At the HSE06 hybrid DFT level, K2PtAs2 (space group Cmcm) shows a calculated band-gap energy of 0.86 eV.

According to r2SCAN+D4, ThTeF₂ (space group Pmc2₁, orthorhombic) has a volumetric mass density of 7.14 g/cm^3.

At the r2SCAN meta-GGA level, rock-salt YN (space group Fm3̄m, cubic) shows a mean atomic volume of 14.7 Å^3/atom. In experiments on it, the volume is 14.65 Å³/atom (diffraction).

According to DFT (PBEsol), NdRhIn5 (space group P4/mmm) has a volumetric mass density of 8.53 g/cm^3 and a DOS at the Fermi level of 0.28 per eV per atom.